First-principles data

rhombohedral aluminum carbide (+1.8% shear strain between [0001] and [11-20]) was studied in DFT (PBEsol) (remark: without LO-TO splitting), where its top zone-centre optical mode equals 857 cm^-1. Experimentally, Al4C3 (R-3m) has a highest zone-centre phonon of 864 cm⁻¹ (the highest of six Raman-active modes, at room temperature, by Raman spectroscopy, on a powder).

NiAg2Cu3 in P2/m was studied in SevenNet-l3i5 (machine-learned potential) (remark: without LO-TO splitting), where its top zone-centre optical mode equals 237 cm^-1.

Sc2Zn2Sn in Cmmm was studied in HSE06 hybrid DFT (remark: without LO-TO splitting), where its top zone-centre optical mode equals 251 cm^-1.

Within HSE06 hybrid DFT, K2CuAuO4 in Amm2 (remark: without LO-TO splitting) is found to have a top zone-centre optical mode of 665 cm^-1.

Within HSE06 hybrid DFT, TiRhAg in C2/c (remark: without LO-TO splitting) is found to have a top zone-centre optical mode of 253 cm^-1.

MgZn4Se5 in I-4 was studied in DFT (PBEsol) (remark: without LO-TO splitting), where its top zone-centre optical mode equals 285 cm^-1.

Within DFT (PBEsol), Li2ThGeSe4 in P2/m (remark: without LO-TO splitting) is found to have a top zone-centre optical mode of 259 cm^-1.

Within DFT (PBEsol), Pd2AgCu3 in P4/mmm (remark: without LO-TO splitting) is found to have a top zone-centre optical mode of 222 cm^-1.